Computed values

We ran PBE+D3(BJ) on the (010) face of ordered Ga$_{0.5}$Al$_{0.5}$Sb in Pmc2$_{1}$ (7.6 Å thick film) and found that its calculated band gap is 0.81 eV. We ran DFT-PBEsol on ordered CdTe$_{0.5}$S$_{0.5}$ in P-4m2 and found that its calculated band gap is 0.43 eV. When the (10-10) face of δ′-NbN in P6$_{3}$/mmc (5.0 Å thick film) is calculated with DFT-r2SCAN, the calculated band gap is 0.00 eV. Experimentally, bulk NbN (δ, cubic, Fm-3m) has a band gap of 0 eV (a metal, no gap). We ran r²SCAN+rVV10 on Ag3In4Bi in Pm and found that its calculated band gap is 0.00 eV. We ran DFT (LDA) on the (110) face of MnS in Fm-3m (5.1 Å thick film) and found that its calculated band gap is 0.00 eV. We ran WC on fcc Ru and found that its calculated band gap is 0.00 eV. As measured, Ru (hexagonal, P63/mmc) has a band gap of 0 eV (a metal, no gap). When the (001) face of rock salt GeC (6.5 Å thick film) is calculated with r²SCAN+D3(BJ), the calculated band gap is 0.00 eV. We ran DFT-HSE06 on zinc blende Si$_{0.5}$Ge$_{0.5}$ and found that its calculated band gap is 1.15 eV. As measured, Si0.5Ge0.5 (alloy, amorphous) has an optical gap of 1.43 eV (film, hydrogenated a-Si,Ge:H, about 50 at.% Ge, magnetron sputtered, Tauc plot). We ran PBE0@PBE on an isolated sheet of Ga$_{6}$SeS$_{5}$ in Cm (2 ML) and found that its calculated band gap is 3.39 eV. When the (0001) face of AuInSn in R-3m (15.3 Å thick film) is calculated with DFT-PBEsol, the calculated band gap is 0.00 eV. When 4H-SnS$_{2}$ is calculated with DFT-PBE, the calculated band gap is 1.08 eV. When SnS2 (P63mc) is measured, the band gap is 2.22 eV (4-layer polytype, optical absorption). We ran HSE06@PBE on the (110) face of B3 AlAs (4.1 Å thick film) and found that its calculated band gap is 2.66 eV. In the lab, bulk AlAs (F-43m) shows a band gap of 2.16 eV (approximate).